First-principles data

Formula, Symmetry, System, Method, Remark, Result, measured
FeB-type HfSi, #62, -1% uniaxial strain along [100], PBE, -, "density of states within about 0.2 eV of the Fermi level 0.219 states/eV per atom; energy relative to the unstrained cell 0.985 meV/atom; uniaxial stress, positive in tension -1.841 GPa", -
AlInO3, #155, "-3.6% biaxial strain in the (10-10) plane, other dimensions held", PBE, -, "energy relative to the unstrained cell 41.32 meV/atom; mean in-plane stress, positive in tension -17.87 GPa", -
Na2MnZnBi2, P-4m2, -, PBE, -, formation energy -0.1 eV/atom, -
BiIn, #129, +1.2% uniaxial strain along [001], PET-OMat-S (machine-learned potential), without LO-TO splitting, highest zone-center phonon frequency 129 cm-1, -
ordered In0.375Al0.625Sb, #8, -, PBEsol, -, volume 31 Å³/atom, -
zinc-blende Si0.5Ge0.5, -, -, PET-MAD-S 1.6 (machine-learned potential), -, energy relative to the I-4m2 structure -430.1 meV/atom, -
GaB4P5, Cm, -, PBE, -, computed smallest direct gap 0.591 eV, -
Ge3MnNi2Ti3, #38, -, PBE, -, formation energy -0.6 eV/atom, -
Hf2WTiO8, Pm, -1.6% biaxial strain in the (001) plane, PBEsol, -, "density of states within about 0.4 eV of the Fermi level 0.363 states/eV per atom; largest spin moment on one atom 0.000 μB; energy relative to the unstrained cell 4.993 meV/atom; mean in-plane stress, positive in tension -4.303 GPa", -
ordered In0.5Ga0.5P, #156, -2.4% biaxial strain in the (0001) plane, PET-MAD-S 1.6 (machine-learned potential), -, volume 22 Å³/atom, -
cubic perovskite CaO3Zr, -, -, HSE06, -, computed band gap 4.9 eV, -
F6PdRb2, #225, -1% biaxial strain in the (001) plane, PBEsol, -, "energy relative to the unstrained cell 0.422 meV/atom; mean in-plane stress, positive in tension -0.324 GPa", -
Si8TaTiZr2, #3, -, PBE, -, density of states within about 0.4 eV of the Fermi level 0.258 states/eV per atom, -
InNaSe2, #166, +1.2% uniaxial strain along [1-100], PET-OMat-S+D3(BJ) (machine-learned potential), -, "energy relative to the unstrained cell 0.726 meV/atom; uniaxial stress, positive in tension 0.823 GPa", -
ordered Ga0.25In0.25Al0.5N, #10, on the lattice of ScInAl2N4, r²SCAN, -, computed smallest direct gap 1.888 eV, -
HfN3TiV, #107, -1% biaxial strain in the (001) plane, PBEsol, -, volume 10 Å³/atom, -
S4SnZr, -, "nanosheet, +2.4% uniaxial strain in its plane, at right angles to a shortest lattice vector, other dimensions held", PBEsol, -, "energy relative to the unstrained cell 3.435 meV/atom; uniaxial stress, positive in tension 1.334 N/m", -
Ge4PtSTe4, #8, -, LDA, doubtful, density of states within about 0.2 eV of the Fermi level 0.129 states/eV per atom, -
ordered Mg0.5Zn0.5O, #156, +0.8% biaxial strain in the (0001) plane, rigid-ion Morse (force field), -, volume 12 Å³/atom, -
LaS3Y, #156, +1.2% uniaxial strain along [0001], PBE, -, lattice constant a 4.506 Å; lattice constant c 7.196 Å; density 4.252 g/cm³; mean distance to the nearest neighbour 2.798 Å; shortest distance from S to its first shell of neighbours 2.680 Å; longest distance from S to its first shell of neighbours 3.736 Å, -
Ruddlesden-Popper Sr2SnO4, I4/mmm, +2% biaxial strain in the (001) plane, r²SCAN, -, mean electron effective mass 0.37 m_e, -
O4SiTi, #46, at 3 GPa, PBE, -, volume 17 Å³/atom, -
ordered Hf0.5Ti0.5VO4, #6, +2.4% biaxial strain in the (010) plane, PBEsol, -, largest spin moment on one atom 0.923 μB, -
antifluorite Mg2Pb, -, -, PBE+SOC, -, volume 28 Å³/atom, "volume = 26.38 Å³/atom (293 K, diffraction)"
CoFeSi4, #166, +1.2% uniaxial strain along [1-100], PBEsol, -, computed band gap 0.0 eV, -
ordered SnS1.5Se0.5, #8, -, LDA, -, volume 23 Å³/atom, -
ordered MoS0.75Se1.25, #156, P3m1 order with 15% unlike pairs, LDA, -, volume 19 Å³/atom, -
CNbTa, #156, +3% biaxial strain in the (10-10) plane, RPBE, "doubtful: the k-mesh, or the interpolation on it, may be too coarse", density of states within about 0.2 eV of the Fermi level 0.318 states/eV per atom, -
ordered HgS0.4Se0.4Te0.2, #160, -, PBE, -, density 7.382 g/cm³; mean distance to the nearest neighbour 2.660 Å; lattice constant a 4.408 Å; lattice constant c 54.25 Å; mean distance from the Hg site to its 4 nearest neighbours 2.707 Å, -
AlLi2Ti, #225, -, r²SCAN, -, density of states within about 0.2 eV of the Fermi level 0.548 states/eV per atom; mean Fermi velocity 3.569 10⁵ m/s, -
Pb2SSe, R-3m, -, PBE, without LO-TO splitting, highest zone-center phonon frequency 182 cm-1, -
MgSnO2, P4mm, -, PBE+D3, -, volume 17 Å³/atom, -